Simulation summary

SevenNet-0 (machine-learned potential) gives Ga6NiLa2 [Fm-3m, No. 225] a mean atomic volume of 19.9 Å³/atom. r²SCAN+D3(BJ) predicts that La4H8Br3Cl [Pm] has a mean atomic volume of 18.2 Å³/atom. DFT (PBEsol) predicts that Th2Al2C3 [Pnnm] has a mean atomic volume of 15.4 Å³/atom. HSE06+D3 gives TiZr2Se6 [C2/m, No. 12] a mean atomic volume of 24.7 Å³/atom. DFT (PBEsol) gives Au2Sr2Sb [Immm, No. 71] a mean atomic volume of 26.6 Å³/atom. DFT (PBEsol) predicts that Al3InRh4 [P4/mmm, No. 123] has a mean atomic volume of 14.0 Å³/atom. DFT (PBEsol) predicts that Hg3S2Se [P3m1, No. 156] has a mean atomic volume of 26.5 Å³/atom. DFT (PBEsol) gives TlMgO6I [P312, No. 149] a mean atomic volume of 12.4 Å³/atom. r²SCAN+D3(BJ) predicts that 3R-WSe2 [R3m] has a mean atomic volume of 20.6 Å³/atom. In the lab, WSe2 (P63/mmc) shows a volume of 20.15 Å³/atom (diffraction). DFT (PBEsol) predicts that NbNi2Si2 [I4/mmm] has a mean atomic volume of 12.7 Å³/atom. rev-vdW-DF2 gives ScIn2Se4 [R-3m] a mean atomic volume of 27.8 Å³/atom. r²SCAN+rVV10 predicts that Ni3Pt2B2 [C2/m, No. 12] has a mean atomic volume of 10.4 Å³/atom. MACE-MPA-0+D3(BJ) (machine-learned potential) gives Cd3MgTe3Se [R3m, No. 160] a mean atomic volume of 32.9 Å³/atom. vdW-DF-cx gives BiBaLi [P63/mmc, No. 194] a mean atomic volume of 32.7 Å³/atom. PET-OMat-S (machine-learned potential) predicts that SrN6 [Fddd, No. 70] has a mean atomic volume of 15.6 Å³/atom. HSE06 hybrid DFT predicts that ReAu5 [Amm2] (remark: doubtful) has a mean atomic volume of 17.3 Å³/atom. PET-MAD-S 1.6 (machine-learned potential) predicts that WTa2Ge3Si3 [C2, No. 5] has a mean atomic volume of 14.7 Å³/atom. PET-OMat-S (machine-learned potential) predicts that K2OsBr6 [C2/m] has a mean atomic volume of 32.9 Å³/atom. As measured, K2OsBr6 (Fm-3m) has a volume of 30.35 Å³/atom (diffraction). DFT (PBEsol) gives HgCu2SiTe2S2 [Fmm2, No. 42] a mean atomic volume of 23.0 Å³/atom. DFT (PBEsol) predicts that FePd8Ni2 [C2/m] has a mean atomic volume of 13.7 Å³/atom. HSE06 hybrid DFT gives PbNa2K2O4 [C2/m, No. 12] a mean atomic volume of 17.0 Å³/atom. DFT (PBEsol) predicts that Cu2CdGeS4 [I-42m] has a mean atomic volume of 19.5 Å³/atom. In the lab, Cu2CdGeS4 (Pmn21) shows a volume of 19.85 Å³/atom (diffraction). DFT-LDA gives Bi2Sb2STe5 [Cm, No. 8] a mean atomic volume of 30.9 Å³/atom. r2SCAN meta-GGA predicts that GaInCo6Sc4 [P-3m1, No. 164] (remark: doubtful: it relaxed to a cell whose proportions differ from the given one's by over 8%) has a mean atomic volume of 15.3 Å³/atom. DFT (PBEsol) gives Cu2Ni3Ge2 [R-3m] a mean atomic volume of 11.9 Å³/atom. MACE-MPA-0 (machine-learned potential) predicts that SnInCu [P42/mmc, No. 131] has a mean atomic volume of 22.6 Å³/atom. non-SCC DFTB (tight binding) gives SiC (carborundum) [Amm2, No. 38] a mean atomic volume of 11.3 Å³/atom. When SiC (R3m) is measured, the volume is 10.33 Å³/atom (diffraction). DFT (PBEsol) predicts that WIr3Co2 [C2/m] has a mean atomic volume of 13.2 Å³/atom. DFT (PBEsol) gives Cu2SiTe3 [Cc, No. 9] a mean atomic volume of 25.4 Å³/atom. DFT (PBEsol) gives TiSbP3 [Pm, No. 6] a mean atomic volume of 18.2 Å³/atom. HSE06 hybrid DFT predicts that SnPb5SeS5 [Pm, No. 6] has a mean atomic volume of 26.8 Å³/atom. r2SCAN meta-GGA gives La6In2N [Fm-3m] a mean atomic volume of 30.4 Å³/atom.